Simulation summary

Co3PtNi3 (space group R3m) by DFT (PBEsol) -> mean atomic volume 11.3 A^3/atom
Ag2TiMoO6 (space group P4/mmm) by PBEsol+U -> mean atomic volume 11.7 A^3/atom
HfTiS4 (space group P-3m1), -1% biaxial strain in the (0001) plane by optB88-vdW -> mean atomic volume 20.6 A^3/atom
Pb2TiTaO6 (space group P4/mmm), +0.8% uniaxial strain along [110] by DFT (PBE) -> mean atomic volume 13.2 A^3/atom
SrPbTi2O6 (space group P4/mmm), -0.5% biaxial strain in the (001) plane by DFT (PBE) -> mean atomic volume 12.3 A^3/atom
Y2Al3N5 (space group Immm) by DFT (PBE) -> mean atomic volume 11.4 A^3/atom
ordered GaSe0.5S0.5 (space group P3m1), +2% uniaxial strain along [1-100] by PBE+D3(BJ) -> mean atomic volume 23.4 A^3/atom
fcc Ti by DFT (PBEsol) -> mean atomic volume 16.7 A^3/atom [measured: Ti (P63/mmc): volume = 17.66 Å³/atom (diffraction)]
Na2TiO3 (space group C2/c), +1% uniaxial strain along [001] by PET-OMAD-S (machine-learned potential) -> mean atomic volume 11.0 A^3/atom
BaSrHf2O6 (space group Fm-3m) by optB88-vdW -> mean atomic volume 14.4 A^3/atom
PbHgSSe (space group R3m) by SevenNet-l3i5 (machine-learned potential) -> mean atomic volume 25.7 A^3/atom
1T-LiTiS2 by DFT (PBEsol) -> mean atomic volume 15.3 A^3/atom [measured: volume = 16.03 Å³/atom (diffraction)]